Simulation summary

Within r2SCAN+rVV10, C6H12PON3 (R3m) is found to have a cell volume per atom of 7.7 Å^3/atom. In the lab, it shows a volume of 7.89 Å³/atom (diffraction). CaGa4Al (P6/mmm) was studied in r²SCAN, where its cell volume per atom equals 19.0 Å^3/atom. Within r²SCAN, Cu9Al4 (P-43m) is found to have a cell volume per atom of 12.3 Å^3/atom. Within r²SCAN, CeVAsO (P4/nmm) is found to have a cell volume per atom of 17.1 Å^3/atom. BaPdCu2Ga4 (R-3m) was studied in r²SCAN, where its cell volume per atom equals 18.9 Å^3/atom. Ta2CuAu (P4mm) was studied in r²SCAN, where its cell volume per atom equals 16.2 Å^3/atom. Mg2Pd5Si3 (Cmc21) was studied in r²SCAN, where its cell volume per atom equals 15.2 Å^3/atom. Within r2SCAN+rVV10, AgAlCr4Te8 (F-43m) is found to have a cell volume per atom of 26.8 Å^3/atom. Within r²SCAN, Ti4FeRu3 (Pmmm) is found to have a cell volume per atom of 14.1 Å^3/atom. Within r²SCAN, Ti6VTe2 (P-62m) is found to have a cell volume per atom of 18.0 Å^3/atom. ScCo2Sn2 (Pmmn) was studied in r²SCAN, where its cell volume per atom equals 17.6 Å^3/atom. MgMn2O4 (P2_1) was studied in r2SCAN+U, where its cell volume per atom equals 10.0 Å^3/atom. In the lab, MgMn2O4 (I41/amd) shows a volume of 10.88 Å³/atom (diffraction). Within r2SCAN+U, CeAmZr2O7 (Imma) is found to have a cell volume per atom of 13.9 Å^3/atom. Cs2NdTbS4 (P-3m1) was studied in r2SCAN+rVV10, where its cell volume per atom equals 29.8 Å^3/atom. MgInSb (Pnma) was studied in r2SCAN+rVV10, where its cell volume per atom equals 27.8 Å^3/atom. Y4SnSeS2 (P2/m) was studied in r²SCAN, where its cell volume per atom equals 24.1 Å^3/atom. Li3Cr3TiO8 (R-3m) was studied in r2SCAN+U, where its cell volume per atom equals 9.5 Å^3/atom. Within r2SCAN+rVV10, Sr2CaP2 (Ibam) is found to have a cell volume per atom of 29.8 Å^3/atom. Within r²SCAN, CaLa (P4/nmm) is found to have a cell volume per atom of 41.1 Å^3/atom. Within r²SCAN, Dy3NiGaSe7 (P6_3) is found to have a cell volume per atom of 23.2 Å^3/atom. La3Ru2Cu (P4/mmm) was studied in r²SCAN, where its cell volume per atom equals 23.0 Å^3/atom. Zr3Mn2Ag (P4/mmm) was studied in r²SCAN, where its cell volume per atom equals 19.3 Å^3/atom. Within r²SCAN, K5Pu3O12 (P-62m) is found to have a cell volume per atom of 17.0 Å^3/atom. Within r²SCAN, Fe2RhPt (I4/mmm) is found to have a cell volume per atom of 13.5 Å^3/atom. Within r²SCAN, La2Zn3Ga5 (Ibam) is found to have a cell volume per atom of 19.6 Å^3/atom. BaCaLa2Te4 (P2/m) was studied in r2SCAN+rVV10, where its cell volume per atom equals 35.4 Å^3/atom. AcSiS3 (P2_1/c) was studied in r2SCAN+rVV10, where its cell volume per atom equals 24.5 Å^3/atom. BaHfWN4 (P2_1/m) was studied in r²SCAN, where its cell volume per atom equals 16.9 Å^3/atom. Within r²SCAN, Ca2AgAu2 (Immm) is found to have a cell volume per atom of 23.5 Å^3/atom. Mn3Pd2Pt3 (Cmmm) was studied in r²SCAN, where its cell volume per atom equals 14.8 Å^3/atom. Within r²SCAN, NbNi6Sb (Pmm2) is found to have a cell volume per atom of 12.3 Å^3/atom. C13H9BCl3N (P-1) was studied in r2SCAN+rVV10, where its cell volume per atom equals 11.1 Å^3/atom.